DFT results

DFT (LDA) predicts that the (100) face of In5 Ti2 Zr1 (I4/mmm) (slab thickness = 4.3 Å) has a computed bandgap energy of 0.00 eV.
DFT-r2SCAN predicts that As3 Ru1 (P-1) has a computed bandgap energy of 0.72 eV.
HSE06+D3 predicts that a sheet of Bi2S2Te (R3m) (1 layer) has a computed bandgap energy of 1.60 eV.
HISS+SOC predicts that a nanosheet of Al1 Ga1 Se3 (Cmc21) (2 layers thick) has a computed bandgap energy of 3.14 eV.
optB86b-vdW gives ordered Ta0.5Nb1.5Ru (Amm2) a computed bandgap energy of 0.00 eV.
DFT-r2SCAN gives Pd7ZnSb2As2 (I4/mmm) a computed bandgap energy of 0.00 eV.
When bulk O6 Ru2 Sr1 (P-31m) is measured, the band gap is 0.4 eV (single crystal, 10 K, Ru L3 RIXS). HSEsol gives the (11-20) face of O6 Ru2 Sr1 (P-31m) (slab thickness = 10.5 Å) (remark: doubtful: the run may have ended in a false, metastable or unconverged electronic or spin state) a computed bandgap energy of 0.00 eV.
When bulk Cd2 Cu1 In1 Se4 (alloy, F-43m) is measured, the band gap is 1.05 eV. HISS predicts that the (010) face of Cd2 Cu1 In1 Se4 (Cm) (slab thickness = 8.4 Å) has a computed bandgap energy of 2.08 eV.
DFT-r2SCAN predicts that the (110) surface of B19 TiPt (Pmma) (7.1 Å film) has a computed bandgap energy of 0.00 eV.
HISS predicts that the (100) face of Hf2 N2 Se1 (Immm) (slab thickness = 12.4 Å) has a computed bandgap energy of 1.56 eV.
PBEsol+D3(BJ) predicts that the (10-10) face of Cl1 Cs3 F2 (P-3m1) (slab thickness = 15.2 Å) has a computed bandgap energy of 4.26 eV.
Experimentally, bulk InSb (ZnS type, F-43m) has a band gap of 0.17 eV (298 K). DFT-PBEsol predicts that the (110) surface of InSb-IV (Cmcm) (13.0 Å film) has a computed bandgap energy of 0.00 eV.